Computed values

## monoclinic Au3Cu3Pd2 in P2/m
r²SCAN results
average nearest-neighbor distance at the 12-coordinate Pd site: 2.751 angstrom

## monoclinic GaAl2Ru6B6 in C2/m
PBEsol+DMFT results
maximum PM-phase persistent d-shell moment: 0.068 μ_B
largest instantaneous d-shell moment m_inst: 1.483 μ_B
effective mass enhancement: 1.112

## trigonal Sn3Zr2S4Se6 in P3m1
r²SCAN+D3(BJ) results
remark: doubtful
c-axis length: 30.40 angstrom

## monoclinic Ni2Pt5Co2Pd in P2/m
r²SCAN+rVV10 results
magnetic moment: 0.8 μB per atom

## monoclinic AlGa5P4As2 in Cm
GGA-PBEsol results
theoretical min. direct gap: 1.267 eV

## hexagonal Sn2Pd6Sc in P-62m
PET-MAD-S 1.6 (machine-learned potential) results
compression modulus: 123 GPa

## tetragonal IrFe3 in P4/mmm
GGA-PBEsol results
lattice constant a: 4.124 angstrom
c-axis length: 2.884 angstrom
D_calc: 12.18 g/cm^3
average distance from each atom to its closest neighbor: 2.516 angstrom

## B1 YN
DD-RSH-CAM results
theoretical min. direct gap: 1.549 eV
measured: smallest direct gap = 1.45 eV (powder, optical absorption edge)

## cubic ZnOsMnMo in F-43m
TM results
magnetic moment: 0.2 μB per atom

## Sr2UCu2S5 in C2/m, +3% uniaxial strain along [001]
MVS results
largest local spin magnetic moment μ_spin: 2.143 μ_B

## PbZrSn2O7 in P21/m
r²SCAN results
cell volume per atom: 14 A^3/atom

## orthorhombic ZrPbSe3 in Pnma
HSE03 results
theoretical VBM–CBM gap: 1.4 eV